First-principles data

| Crystal | Space group | Case | experiment | Theory | Remark | Result |
|---|---|---|---|---|---|---|
| In2Sb2PAs3 | Pmm2 | +1.12% shear strain between [010] and [001] | - | GGA-PBEsol | - | energy relative to the unstrained cell 0.099 meV/atom; shear stress 0.098 GPa |
| Ru$_{2}$HgSi | P4/mmm | uniaxial [110] strain of +2.4% | - | GGA-PBEsol | - | calculated band gap 0.0 eV |
| Ag$_{2}$LaNdO$_{4}$ | I$\bar{4}$m2 | in the Na$_{2}$LaNdO$_{4}$ lattice | - | GGA-PBEsol | - | net moment 0.4 μB/atom |
| Fe$_{3}$AlH | Pm$\bar{3}$m | - | - | LAK | doubtful | volume 11 Å³/atom |
| α-TeO2 | P41212 | - | - | r²SCAN+D3(BJ) | - | hole mass (harmonic mean over directions) 2.439 m_e |
| beta-Si3N4 | P63/m | -0.5% uniaxial strain along [0001] | - | non-SCC DFTB (tight binding) | - | energy relative to the unstrained cell 0.433 meV/atom; uniaxial stress, positive in tension -2.677 GPa |
| Ca$_{2}$SbVO$_{6}$ | P2$_{1}$/c | - | - | GGA-PBE | - | net moment 0.2 μB/atom |
| Sc3GaN4 | P-6m2 | - | - | PET-MAD-S 1.6 (machine-learned potential) | - | energy of formation -1.6 eV/atom |
| YFe$_{8}$CoGe$_{2}$ | I4$_{1}$/amd | - | - | GGA-PBE | - | largest spin moment on one atom 2.190 μB |
| CaHgGeSe$_{3}$ | P$\bar{6}$ | - | - | GGA-PBE | - | lattice constant a 7.134 Å; lattice constant c 4.434 Å; density 4.675 g/cm³; mean distance to the nearest neighbour 2.646 Å |
| YGe$_{2}$SbTe$_{5}$ | P3m1 | P3m1-type order, 20% pairs of dissimilar atoms | - | r2SCAN meta-GGA | - | calculated band gap 0.5 eV |
| Mg2Hg3O5 | Imm2 | - | - | r2SCAN meta-GGA | doubtful | energy of formation -1.3 eV/atom |
| Ba2ScNbO6 | Amm2 | - | - | GGA-PBEsol | - | volume 14 Å³/atom |
| TlCu$_{7}$O$_{4}$ | P2/m | - | - | r²SCAN+rVV10 | - | mean electron mass 0.16 m_e |
| Sc$_{2}$GeSiO$_{7}$ | Cm | under biaxial strain of +0.8% in the (010) plane | - | PET-OMAD-S (machine-learned potential) | - | volume 12 Å³/atom |
| InGaSb$_{2}$ | P3m1 | - | - | GGA-PBEsol | - | lowest optical phonon at the zone centre (negative if imaginary) 30.87 cm⁻¹ |
| B2 AuZn | Pm$\bar{3}$m | - | volume 15.48 Å³/atom (diffraction) | vdW-DF-cx | - | volume 15 Å³/atom |
| tin(II) oxide | - | two-dimensional (2D) nanosheet, uniaxially strained by +1% along a shortest lattice vector | - | MS2 | - | ionization energy 5.8 eV |
| CoCu | P-6m2 | on the lattice of CoPd | - | optB88-vdW | - | density of states within about 0.2 eV of the Fermi level 1.088 states/eV per atom; mean Fermi velocity 2.962 10⁵ m/s; spin polarisation near the Fermi level -68.34 %; largest spin moment on one atom 1.670 μB |
| anhydrous beryllium sulfate | F$\bar{4}$3m | - | - | revPBE | doubtful | hole mass (harmonic mean over directions) 1.501 m_e |
| Pb2HfTiO6 | P4mm | +1% uniaxial strain along [001] | - | MACE-MPA-0+D3(BJ) (machine-learned potential) | - | energy relative to the unstrained cell 0.396 meV/atom; uniaxial stress, positive in tension 0.885 GPa |
| rock-salt aluminum monophosphide | - | - | - | GGA-PBE | - | density of states within about 0.2 eV of the Fermi level 0.340 states/eV per atom; mean Fermi velocity 6.497 10⁵ m/s |
| NbWMo$_{2}$ | Cmm2 | uniaxial [100] strain of -1.5% | - | r2SCAN meta-GGA | - | density of states within about 0.2 eV of the Fermi level 0.445 states/eV per atom; mean Fermi velocity 7.298 10⁵ m/s |
| In4SeS3 | Pm | - | - | GW (G0W0 from PBE) | - | calculated band gap 1.3 eV |
| alpha-ZrSi | Pnma | - | volume 17.41 Å³/atom (diffraction) | GGA-PBEsol | - | volume 17 Å³/atom |
| WMoSi4 | P2 | -1% biaxial strain in the (001) plane | - | DFT-LDA | - | calculated band gap 0.0 eV |
| LiPd | P$\bar{6}$m2 | - | a = 2.767, c = 4.131 Å (diffraction) | GGA-PBE | - | density 6.683 g/cm³; mean distance to the nearest neighbour 2.632 Å; lattice constant a 2.797 Å; lattice constant c 4.158 Å; mean distance from the Pd site to its 12 nearest neighbours 2.715 Å |
| As2SiO5 | Cmc21 | - | - | HSE06@PBE | - | calculated band gap 4.3 eV |
| AlPSe3 | R-3 | - | - | r²SCAN+rVV10 | - | energy of formation -0.4 eV/atom |
| CdIn$_{2}$SiO$_{4}$ | P$\bar{3}$m1 | - | - | PBE+D3(BJ) | - | energy of formation -1.1 eV/atom |
| Nb$_{2}$S$_{3}$Se | - | two-dimensional (2D) nanosheet, isotropic in-plane strain of +1.2% | - | DFT-LDA | doubtful | work function 6.2 eV |
| HAlO2 | Pmn21 | - | - | r2SCAN meta-GGA | - | mean electron mass 0.40 m_e |